DFT results

Mn-site Ga (Ga_Mn) in Cu2 Mn1 S4 Zr1 (Fmm2, #42) (1 out of 4) was studied in hybrid DFT (HSE06) (remark: doubtful: the moment doesn't fit the electron count, so bands are partly filled on this k-mesh), where its calculated largest energy gap near the Fermi level equals 1.478 eV, its calculated highest occupied to lowest unoccupied eigenvalue gap equals 0.000 eV, its net μ_spin per cell equals 4.5 μB and its maximum atom-resolved spin moment equals 4.343 μB.

Ti-site Mo (Mo_Ti) in antiferrodistortive STO (1 out of 8) was studied in PBE0, where its calculated largest energy gap near the Fermi level equals 1.726 eV, its calculated highest occupied to lowest unoccupied eigenvalue gap equals 1.667 eV, its net μ_spin per cell equals 2 μB and its maximum atom-resolved spin moment equals 1.118 μB. Measurements on SrTiO3 (perovskite, I4/mcm) find a band gap of 3.25 eV (single crystal, 8 K, time-gated photoluminescence).

Within DFT (PBEsol), N-site P (P_N) (3-fold site) in H8 K1 N3 (C222_1, #20) (8.33% P doping) is found to have a calculated largest energy gap near the Fermi level of 2.356 eV and a calculated highest occupied to lowest unoccupied eigenvalue gap of 2.356 eV.

Within MN15, O-site N (N_O) in Ba1 I1 O6 Tl1 (P312, #149) (1 out of 18) is found to have a calculated largest energy gap near the Fermi level of 4.423 eV, a calculated highest occupied to lowest unoccupied eigenvalue gap of 4.423 eV, a net μ_spin per cell of 1 μB and a maximum atom-resolved spin moment of 0.630 μB.

A neutral H interstitial (H_i) in Na4TiO4 (sodium orthotitanate) (P-1, #2) (supercell size: 36 atoms) was studied in r2SCAN+D3(BJ), where its calculated largest energy gap near the Fermi level equals 3.675 eV and its calculated highest occupied to lowest unoccupied eigenvalue gap equals 0.000 eV.

Sb substituting for Se (site 1 of 4) in Zn3Ga2Se6 (R3) (1 in 18) was studied in DFT (PBEsol), where its calculated largest energy gap near the Fermi level equals 0.585 eV and its calculated highest occupied to lowest unoccupied eigenvalue gap equals 0.000 eV.

Within HSE06+D3(BJ), Te-site Bi (Bi_Te) in Cl2 Mg2 Te1 (R-3m, #166) (1 out of 7) (remark: doubtful: a missing or small moment may come from starting with too little spin, or none) is found to have a calculated largest energy gap near the Fermi level of 1.297 eV, a net μ_spin per cell of 0.000 μB and a maximum atom-resolved spin moment of 0.000 μB.

Within LAK, Ta substituting for W in Al2WO6 (P42/mnm) (1 in 4) is found to have a calculated largest energy gap near the Fermi level of 2.180 eV and a calculated highest occupied to lowest unoccupied eigenvalue gap of 0.000 eV.

Within HLE17, a neutral missing Se atom (v_Se) (site 2 of 5) in Cd1 S1 Se5 Zn5 (Cm, #8) (supercell size: 36 atoms) is found to have a calculated largest energy gap near the Fermi level of 1.826 eV and a calculated highest occupied to lowest unoccupied eigenvalue gap of 1.826 eV.

O8 P2 W1 (C2/m, #12) was studied in DD-r2SCANH, where its calculated largest energy gap near the Fermi level equals 5.073 eV and its calculated highest occupied to lowest unoccupied eigenvalue gap equals 5.073 eV.

A neutral Ca-on-Ti antisite (Ca_Ti) (site 2 of 2) in Ca1 O6 Pb1 Ti2 (P4mm, #99) (supercell size: 40 atoms) was studied in hybrid DFT (HSE06) (remark: doubtful: the moment doesn't fit the electron count, so bands are partly filled on this k-mesh), where its calculated largest energy gap near the Fermi level equals 2.756 eV, its calculated highest occupied to lowest unoccupied eigenvalue gap equals 0.000 eV, its net μ_spin per cell equals 1 μB and its maximum atom-resolved spin moment equals 0.311 μB.

Within DFT (PBEsol), LiNbO3-type zinc metastannate is found to have a calculated largest energy gap near the Fermi level of 1.248 eV and a calculated highest occupied to lowest unoccupied eigenvalue gap of 1.248 eV. In the lab, it shows a band gap of 3.4 eV.

Ge1 N2 Sr1 (P2_1/c, #14) was studied in ωB97X, where its calculated largest energy gap near the Fermi level equals 9.084 eV and its calculated highest occupied to lowest unoccupied eigenvalue gap equals 9.084 eV.

A neutral O vacancy (site 7 of 8) in Cd3Ga2GeO8 (Cm) (28-atom cell) was studied in hybrid DFT (HSE06), where its calculated largest energy gap near the Fermi level equals 1.293 eV and its calculated highest occupied to lowest unoccupied eigenvalue gap equals 1.293 eV.

Se-site Te (Te_Se) in Cu1 Ga2 Li1 Se4 (I-42m, #121) (12.5% Te doping) was studied in TASK, where its calculated largest energy gap near the Fermi level equals 1.050 eV and its calculated highest occupied to lowest unoccupied eigenvalue gap equals 1.050 eV.

Within HISS, a neutral Ta-on-Nb antisite (Ta_Nb) (site 3 of 3) in Nb3 O10 Ta1 (P1, #1) (supercell size: 28 atoms) is found to have a calculated largest energy gap near the Fermi level of 4.597 eV and a calculated highest occupied to lowest unoccupied eigenvalue gap of 4.597 eV.

A freestanding sheet of Hf3 S3 Se5 Ti1 was studied in hybrid DFT (HSE06), where its calculated largest energy gap near the Fermi level equals 1.018 eV and its calculated highest occupied to lowest unoccupied eigenvalue gap equals 1.018 eV.

Within EV93, O-site S (S_O) (site 3 of 3) in F1 O7 Ta3 (Cmmm, #65) (14.3% S doping) is found to have a calculated largest energy gap near the Fermi level of 2.018 eV and a calculated highest occupied to lowest unoccupied eigenvalue gap of 2.018 eV.

Te-site Se (Se_Te) (site 3 of 7) in Cd1 Hg4 Te7 Zn2 (Imm2, #44) (1 out of 14) was studied in hybrid DFT (HSE06), where its calculated largest energy gap near the Fermi level equals 0.527 eV and its calculated highest occupied to lowest unoccupied eigenvalue gap equals 0.527 eV.

Within DFT-LDA, In-site Pb (Pb_In) in F6 In1 Sb1 (C2/m, #12) (1 out of 4) is found to have a calculated largest energy gap near the Fermi level of 2.395 eV and a calculated highest occupied to lowest unoccupied eigenvalue gap of 0.000 eV.

Within r2SCAN+rVV10, a neutral I self-interstitial (I_i) in I3 Li2 Tl1 (P-4m2, #115) (supercell size: 48 atoms) is found to have a calculated largest energy gap near the Fermi level of 1.661 eV and a calculated highest occupied to lowest unoccupied eigenvalue gap of 0.387 eV.

ilmenite nickel(II) titanate was studied in hybrid DFT (HSE06) (remark: not the ground state), where its calculated largest energy gap near the Fermi level equals 3.940 eV, its calculated highest occupied to lowest unoccupied eigenvalue gap equals 3.940 eV and its maximum atom-resolved spin moment equals 1.713 μB. As measured, NiTiO3 (R-3) has an ordered moment of 2.3 μB (for Ni, neutron diffraction).

Within r2SCAN+D3(BJ), a neutral missing Te atom (v_Te) in Mg2 O5 Te1 (C2/c, #15) (supercell size: 48 atoms) (remark: doubtful) is found to have a calculated largest energy gap near the Fermi level of 1.249 eV.

Within hybrid DFT (HSE06), a neutral Rb-on-Cs antisite (Rb_Cs) in Cs1 La2 O4 Rb1 (P-6m2, #187) (supercell size: 32 atoms) is found to have a calculated largest energy gap near the Fermi level of 4.405 eV and a calculated highest occupied to lowest unoccupied eigenvalue gap of 4.405 eV.

Within PBE0+SOC, Cd1 Se1 Te1 Zn1 (P1, #1) is found to have a calculated largest energy gap near the Fermi level of 1.893 eV and a calculated highest occupied to lowest unoccupied eigenvalue gap of 1.893 eV.

Within hybrid DFT (HSE06), Br-site S (S_Br) (site 1 of 2) in Br6 Mn1 Na2 Pb1 (R3, #146) (1 out of 18) is found to have a calculated largest energy gap near the Fermi level of 2.554 eV, a calculated highest occupied to lowest unoccupied eigenvalue gap of 0.818 eV, a net μ_spin per cell of 14 μB and a maximum atom-resolved spin moment of 4.669 μB.

Within DSH, Sn3O4 (tritin tetroxide) (P2_1/c, #14) is found to have a calculated largest energy gap near the Fermi level of 2.844 eV and a calculated highest occupied to lowest unoccupied eigenvalue gap of 2.844 eV. In experiments on Sn3O4 (P21/c), the band gap is 2.61 eV (nanostructure, diffuse reflectance).

Bi1 K3 Nb2 O9 (P-3m1, #164) was studied in DFT (r2SCAN), where its calculated largest energy gap near the Fermi level equals 1.595 eV and its calculated highest occupied to lowest unoccupied eigenvalue gap equals 1.595 eV.

Al-site Pb (Pb_Al) (next to 4 P) in Al4 N1 P3 (Amm2, #38) (1 out of 24) was studied in hybrid DFT (HSE06), where its calculated largest energy gap near the Fermi level equals 0.223 eV and its calculated highest occupied to lowest unoccupied eigenvalue gap equals 0.000 eV.

Within DFT (PBEsol), Cd1 Pb5 S6 (C2/m, #12) is found to have a calculated largest energy gap near the Fermi level of 0.664 eV and a calculated highest occupied to lowest unoccupied eigenvalue gap of 0.664 eV.

Bi2 Cs1 Mg2 Rb1 (P4mm, #99) was studied in hybrid DFT (HSE06), where its calculated largest energy gap near the Fermi level equals 0.934 eV and its calculated highest occupied to lowest unoccupied eigenvalue gap equals 0.934 eV.

Within DD-RSH-CAM, K-site Na (Na_K) in KBrF6 (potassium hexafluorobromate) (R-3m, #166) (1 out of 8) is found to have a calculated largest energy gap near the Fermi level of 7.982 eV and a calculated highest occupied to lowest unoccupied eigenvalue gap of 7.982 eV.